First-principles data

Formula & Space group & System & Method & Remark & Volume [Å³ per atom] & lab value \\
\hline
Mg$_2$Hg$_4$S$_5$Se & #156 & - & MACE-MPA-0 (machine-learned potential) & - & 26 & - \\
SnGe$_3$SSe$_3$ & #6 & ε_[001] = +1.5%, uniaxial & DFT (LDA) & - & 22 & - \\
Mg$_3$CdF$_8$ & #63 & - & DFT-PBE & - & 13 & - \\
AlTaO$_4$ & #13 & - & DFT-PBE & - & 10 & AlTaO4 (C2/m): volume 11.73 Å³/atom (diffraction) \\
tetragonal perovskite PbTiO$_3$ & - & - & SevenNet-0 (machine-learned potential) & doubtful: it relaxed to a cell whose proportions differ from the given one's by over 8% & 14 & volume 12.62 Å³/atom (298 K, diffraction) \\
MoReSe$_4$ & #187 & - & PBE+D3(BJ) & - & 19 & - \\
Al$_2$PAs & #160 & ε_[0001] = -0.5%, uniaxial & MS2 & - & 22 & - \\
VTa$_2$MoSi$_8$ & #123 & - & PET-OMat-S (machine-learned potential) & - & 14 & - \\